DFT results

MACE-MPA-0 (machine-learned potential) gives tetragonal CrPt (No. 123) a V/N of 14 A^3/atom.
SevenNet-l3i5 (machine-learned potential) predicts that orthorhombic Ti2Ir2SiGe (No. 31) has a V/N of 15 A^3/atom.
DFT (r2SCAN) gives orthorhombic TaNbMn2Fe2 (No. 51) (2 + 2 superlattice) (remark: doubtful: a missing or small moment may come from starting with too little spin, or none) a formation enthalpy of 0.2 eV per atom.
HISS gives monoclinic Ti2HfTaC2N2 (No. 8) (1 + 1 superlattice) a near-Fermi-level density of states (DOS, window half-width ≈ 0.4 eV) of 0.274 states/eV per atom.
RPA@r²SCAN gives MnNiS2 (P-4m2) a formation enthalpy of -0.5 eV per atom.
v2-sregTM gives orthorhombic CoPt2Al2 (No. 44) a near-Fermi-level density of states (DOS, window half-width ≈ 0.4 eV) of 0.679 states/eV per atom.
DFT (PBEsol) predicts that orthorhombic AgGaSeS (No. 25) (1 + 1 superlattice) has a formation enthalpy of -0.4 eV per atom.
DFT (LDA) predicts that rhombohedral NbMoS4 (No. 160) (1 + 1 superlattice) (remark: doubtful: it includes the strain energy of another functional's geometry) has a formation enthalpy of -1.3 eV per atom.
optPBE-vdW gives TiCoNiAl2 (Pm) (1 + 1 superlattice) a near-Fermi-level density of states (DOS, window half-width ≈ 0.4 eV) of 0.927 states/eV per atom, a spin polarization near EF of -9.21 % and a maximum spin magnetic moment on a single atom of 0.606 μ_B.
DFT (r2SCAN) predicts that Au6CuPdIn2 (P3m1) (2 + 2 superlattice) has a formation enthalpy of -0.1 eV per atom.
r²SCAN+D3(BJ) gives monoclinic SnPtSSe3 (No. 8) a lattice parameter along the a axis of 11.71 Å, a b lattice parameter of 3.738 Å, a c-axis length of 6.430 Å, a theoretical density of 7.008 g/cm3, a mean NN distance of 2.492 Å and a β angle of the conventional unit cell of 101.2 °.
DFT (r2SCAN) gives monoclinic K4Ge4As2SbP (No. 8) a calculated energy band gap of 0.6 eV.
DFT (PBEsol) predicts that chalcopyrite ZnSiP2 has a hole effective mass (harmonic mean over directions) of 0.269 m₀. As measured, it has a hole mass of 0.4 m_e.
DFT (r2SCAN) predicts that orthorhombic NiPtAl4 (No. 59) (2 + 2 superlattice) has a V/N of 16 A^3/atom.
DFT (PBEsol) predicts that Ba2Au2GaSn (Pmc21) (1 + 1 superlattice) has a near-Fermi-level density of states (DOS, window half-width ≈ 0.4 eV) of 0.594 states/eV per atom.
PBEsol+DMFT gives orthorhombic FePd5 (No. 65) a maximum PM-phase persistent d-shell moment of 3.074 μ_B and a maximum equal-time d-shell moment of 3.171 μ_B.
DFT (PBEsol) predicts that hcp Nb (P63/mmc) has a V/N of 18 A^3/atom. In experiments on Nb (Im-3m), the volume is 17.98 Å³/atom (diffraction).
DFT (LDA) predicts that rhombohedral HfIrNiSi3 (No. 160) has a near-Fermi-level density of states (DOS, window half-width ≈ 0.4 eV) of 0.305 states/eV per atom.
DFT (PBEsol) predicts that hexagonal MnB2 (No. 191) (remark: not the ground state) has a calculated energy band gap of 0.0 eV. Experiment gives MnB2 (P6/mmm) a band gap of 0 eV (a metal, no gap).
DFT (r2SCAN) predicts that orthorhombic AgAuIn2 (No. 26) (1 + 1 superlattice) has a near-Fermi-level density of states (DOS, window half-width ≈ 0.4 eV) of 0.314 states/eV per atom.
optB86b-vdW gives galena (PbS) (Fm-3m) a calculated energy band gap of 0.4 eV. Experiment gives it a band gap of 0.4 eV (bulk).
vdW-DF-cx gives orthorhombic ZrTiNi4 (No. 65) a calculated energy band gap of 0.0 eV.
DFT (r2SCAN) gives hexagonal Rb2Zn2AsP (No. 187) (1 + 1 superlattice) a bulk modulus B0 of 38 GPa.
DFT (PBEsol) gives trigonal LuScCu2Si2 (No. 164) (1 + 1 superlattice) a near-Fermi-level density of states (DOS, window half-width ≈ 0.4 eV) of 0.440 states/eV per atom.